Computed values

When Bi₃Ge₆MoO₁₈ (space group P3, trigonal) is calculated with r2SCANh (remark: the magnetic order is undecided), the largest atomic moment is 1.58 μB, the magnetisation is 0.09 T and the lead of parallel spins over the best other order is 0.0 meV per magnetic atom. When Fe₆HfGe₆ (space group P6/mmm, hexagonal) is calculated with r²SCAN, the largest atomic moment is 2.52 μB, the magnetisation is 0.00 T, the size of the spin polarisation at Fermi level is 0.00 % and the lead of parallel spins over the best other order is -34 meV per magnetic atom. Experiment gives it an ordered moment of 1.9 μB (for Fe, powder neutron diffraction at low temperature). When WZr₁₅O₃₂ (space group P1, triclinic) is calculated with r²SCAN (remark: the magnetic order is undecided), the largest atomic moment is 0.87 μB, the magnetisation is 0.04 T and the lead of parallel spins over the best other order is 0.0 meV per magnetic atom. When IrFe₅Hf₆ (space group Cmmm, orthorhombic) is calculated with r²SCAN, the largest atomic moment is 1.32 μB, the magnetisation is 0.00 T, the size of the spin polarisation at Fermi level is 0.00 % and the lead of parallel spins over the best other order is -34 meV per magnetic atom. We ran r²SCAN on D022 Pd₃V (space group I4/mmm, tetragonal) and found that its largest atomic moment is 1.67 μB, its magnetisation is 0.00 T, its size of the spin polarisation at Fermi level is 0.00 % and its lead of parallel spins over the best other order is -82 meV per magnetic atom. We ran r²SCAN on GaMn₆HfGe₅ (space group P6mm, hexagonal) and found that its largest atomic moment is 2.46 μB, its magnetisation is 0.00 T, its size of the spin polarisation at Fermi level is 0.00 % and its lead of parallel spins over the best other order is -18 meV per magnetic atom. When La24ScTi7O48 (space group Cm) is calculated with r2SCAN+U (remark: the magnetic order is undecided), the largest atomic moment is 0.62 μB, the magnetisation is 0.06 T and the lead of parallel spins over the best other order is 0.0 meV per magnetic atom. We ran r2SCAN+rVV10 on CuPb₁₅S₄₈ (space group Cm, monoclinic) (remark: the magnetic order is undecided) and found that its largest atomic moment is 0.38 μB, its magnetisation is 0.01 T and its lead of parallel spins over the best other order is -1 meV per magnetic atom. When In₅Co₂Ti₂Zr₂ (space group P2/m, monoclinic) is calculated with r²SCAN, the largest atomic moment is 1.03 μB, the magnetisation is 0.00 T, the size of the spin polarisation at Fermi level is 0.00 % and the lead of parallel spins over the best other order is -31 meV per magnetic atom. When Sr₁₆SbSi₇O₃₂ (space group P1, triclinic) is calculated with r2SCAN0 (remark: the magnetic order is undecided), the largest atomic moment is 0.18 μB and the magnetisation is 0.01 T. We ran r2SCANh on CrSc₇Au₈S₁₆ (space group R3̄m, rhombohedral) and found that its largest atomic moment is 2.84 μB, its magnetisation is 0.00 T and its lead of parallel spins over the best other order is -2 meV per magnetic atom. When ScFeGa3 (space group Pm-3m) is calculated with r²SCAN (remark: the magnetic order is undecided), the largest atomic moment is 2.27 μB, the magnetisation is 0.00 T, the size of the spin polarisation at Fermi level is 0.00 % and the lead of parallel spins over the best other order is -168 meV per magnetic atom. We ran r²SCAN on NbTa₂S₆ (space group Cmcm, orthorhombic) and found that its largest atomic moment is 0.45 μB, its magnetisation is 0.00 T, its size of the spin polarisation at Fermi level is 0.00 % and its lead of parallel spins over the best other order is -11 meV per magnetic atom. When Bi₈Y₇PbSr₁₆O₄₈ (space group P1̄, triclinic) is calculated with r2SCANh (remark: the magnetic order is undecided), the largest atomic moment is 0.12 μB and the magnetisation is 0.01 T. When VTi₃O₈ (space group C222, orthorhombic) is calculated with r2SCAN+U+rVV10 (remark: the magnetic order is undecided), the largest atomic moment is 0.77 μB, the magnetisation is 0.09 T and the lead of parallel spins over the best other order is 0.0 meV per magnetic atom. We ran r²SCAN on CoZn₇Cd₂₄O₃₂ (space group Cm, monoclinic) (remark: the magnetic order is undecided) and found that its largest atomic moment is 2.60 μB, its magnetisation is 0.04 T, its size of the spin polarisation at Fermi level is 82 % and its lead of parallel spins over the best other order is 0.0 meV per magnetic atom. We ran r2SCAN+U on BaFe₂P₂O₈ (space group P2₁/c, monoclinic) and found that its largest atomic moment is 3.43 μB, its magnetisation is 0.00 T and its lead of parallel spins over the best other order is -3 meV per magnetic atom. In the lab, BaFe2P2O8 (R-3) shows an ordered moment of 5 μB (for Fe, powder neutron diffraction). When Mo₃₁PO₄₈ (space group R3, rhombohedral) is calculated with r2SCAN+U, the largest atomic moment is 1.76 μB and the magnetisation is 0.04 T. When Ir₂Mn (space group Cm, monoclinic) is calculated with r²SCAN, the largest atomic moment is 3.70 μB, the magnetisation is 0.00 T, the size of the spin polarisation at Fermi level is 0.00 % and the lead of parallel spins over the best other order is -328 meV per magnetic atom. When Sn₃In₈NiMg₄As₁₆ (space group I4̄m2, tetragonal) is calculated with r2SCAN+rVV10, the largest atomic moment is 0.89 μB, the magnetisation is 0.00 T, the size of the spin polarisation at Fermi level is 0.00 % and the lead of parallel spins over the best other order is -11 meV per magnetic atom. When GaMnLa₃S₇ (space group P6₃, hexagonal) is calculated with r²SCAN, the largest atomic moment is 4.24 μB, the magnetisation is 0.00 T and the lead of parallel spins over the best other order is -94 meV per magnetic atom. When AgCrP2S6 (space group C2/c) is calculated with r2SCAN+rVV10, the largest atomic moment is 2.80 μB, the magnetisation is 0.00 T and the lead of parallel spins over the best other order is -1 meV per magnetic atom. We ran r2SCAN+U on lithium nickel vanadate (space group P4₃22, tetragonal) (remark: the magnetic order is undecided) and found that its largest atomic moment is 1.67 μB, its magnetisation is 0.34 T and its lead of parallel spins over the best other order is 0.0 meV per magnetic atom. When HfMn₇Na₃₂O₃₂ (space group P1, triclinic) is calculated with r2SCAN+U (remark: the magnetic order is undecided), the largest atomic moment is 2.39 μB, the magnetisation is 0.25 T and the lead of parallel spins over the best other order is 0.0 meV per magnetic atom. We ran r²SCAN on niobium monoxide (space group Fm3̄m, cubic) and found that its largest atomic moment is 0.78 μB, its magnetisation is 0.00 T, its size of the spin polarisation at Fermi level is 0.00 % and its lead of parallel spins over the best other order is -47.6 meV per magnetic atom. We ran r2SCAN+U+rVV10 on copper germanate (space group P2₁/c, monoclinic) (remark: the magnetic order is undecided) and found that its largest atomic moment is 0.71 μB, its magnetisation is 0.00 T and its lead of parallel spins over the best other order is 0.0 meV per magnetic atom. We ran r²SCAN on Al₂₀Cr₂Y (space group Fd3̄m, cubic) and found that its largest atomic moment is 1.74 μB, its magnetisation is 0.10 T, its size of the spin polarisation at Fermi level is 2 % and its lead of parallel spins over the best other order is 44 meV per magnetic atom. When Al₄FeY₂Ge₂ (space group I4/mmm, tetragonal) is calculated with r²SCAN, the largest atomic moment is 1.18 μB, the magnetisation is 0.00 T, the size of the spin polarisation at Fermi level is 0.00 % and the lead of parallel spins over the best other order is -48 meV per magnetic atom. We ran r2SCANh on MoScO₄ (space group Pbcn, orthorhombic) and found that its largest atomic moment is 0.52 μB, its magnetisation is 0.00 T and its lead of parallel spins over the best other order is -2 meV per magnetic atom. We ran r²SCAN on calcium manganite (space group R3̄, rhombohedral) and found that its largest atomic moment is 2.51 μB, its magnetisation is 0.00 T and its lead of parallel spins over the best other order is -39 meV per magnetic atom. When CaMnO3 (perovskite, Pnma) is measured, the ordered moment is 2.7 μB (for Mn, 97% of Mn as Mn4+). When CuNi7S16 (space group P-1) is calculated with HSE06 (remark: the magnetic order is undecided), the largest atomic moment is 1.52 μB and the magnetisation is 0.03 T. We ran r2SCAN+rVV10 on Zr₂Bi₅O₁₂ (space group C2/m, monoclinic) (remark: the magnetic order is undecided) and found that its largest atomic moment is 0.14 μB, its magnetisation is 0.04 T, its size of the spin polarisation at Fermi level is 3 % and its lead of parallel spins over the best other order is 2 meV per magnetic atom.